First-principles data

HSE06+D3 run on tetragonal CHN finished: wavenumber of the lowest-lying optical phonon at the Brillouin zone centre (negative if imaginary) = 213.3 cm^-1
MACE-MPA-0 (machine-learned potential) run on ZrNbVN₃ (zirconium niobium vanadium nitride) (space group P6₃22, no. 182) finished: arithmetic mean of the Voigt and Reuss shear moduli = 107.3 GPa, E_Hill = 284.9 GPa, C11 = 414.6 GPa, C12 = 185.2 GPa, C13 = 200.1 GPa, C33 = 489.9 GPa
DFT (LDA) run on Ir5Cu (space group P4/mmm) finished: V/N = 13 A^3/atom
DFT-HSE06 run on O2 Si1 (space group P2₁, no. 4), under 4 GPa finished: theoretical energy band gap = 7.7 eV [observed: O2 Si1 (amorphous, fused silica) at ambient pressure: band gap = 8.9 eV]
vdW-DF-cx run on VN2S6 (space group R3), +1.5% biaxial strain in the (0001) plane finished: theoretical energy band gap = 0.0 eV
DFT-PBEsol run on CsRb2MgBr5 (space group Immm), +1.5% biaxial strain in the (100) plane finished: wavenumber of the lowest-lying optical phonon at the Brillouin zone centre (negative if imaginary) = 33.18 cm^-1, average high-frequency dielectric constant = 2.852, static refractive index n(0) averaged over directions = 1.689
DFT-PBEsol run on HfV₂WO₁₀ (hafnium vanadium tungsten oxide) (space group P4, no. 75) (remark: doubtful) finished: directionally averaged hole effective mass (harmonic mean) = 0.584 m₀
TM run on Zn2Al2Se5 (space group P-3m1) finished: effective mass of electrons = 0.31 m₀
DFT-HSE06 run on HfSnS₄ (hafnium tin sulfide) (space group I-4, no. 82) finished: theoretical energy band gap = 2.5 eV
DFT-PBEsol run on IrPtGe (iridium platinum germanide) (space group P-62m, no. 189) finished: V/N = 15 A^3/atom
r²SCANh run on B3 N2 P1 (space group I-4m2, no. 119), under uniaxial strain of -2.4% in the [110] direction finished: theoretical smallest direct gap = 2.491 eV
DFT-HSE06 run on Cu2 Mg1 S4 Sb1 (space group I-42m, no. 121) finished: theoretical energy band gap = 0.0 eV
DFT-PBEsol run on HfSe (hafnium selenide) (space group P-6m2, no. 187) finished: bulk modulus B_0 = 142 GPa
rVV10 run on tetradymite (Bi2Te2S) (space group R-3m), -3% uniaxial strain along [11-20] finished: theoretical smallest direct gap = 0.225 eV [observed: unstrained Bi2Te2S (R-3m): band gap = 0.22 eV (polycrystal, from the Seebeck coefficient against temperature)]
DFT-PBEsol run on NiRh₂Ga₃ intermetallic (space group P4/mmm, no. 123), constrained to the IrRh₂Ga₃ lattice finished: near-Fermi-level density of states (DOS, window half-width ≈ 0.2 eV) = 0.544 states/eV per atom, direction-averaged ω_p = 4.779 eV, unscreened plasma energy in the basal plane = 4.887 eV, ħω_p,c = 4.556 eV, directionally averaged resistivity–mean free path product = 11.20 10⁻¹⁶ Ω m², resistivity–mean free path product in the basal plane = 11.38 10⁻¹⁶ Ω m²
DFT-PBEsol run on B2 S3 (space group Cmc2₁, no. 36) finished: ε_s = 9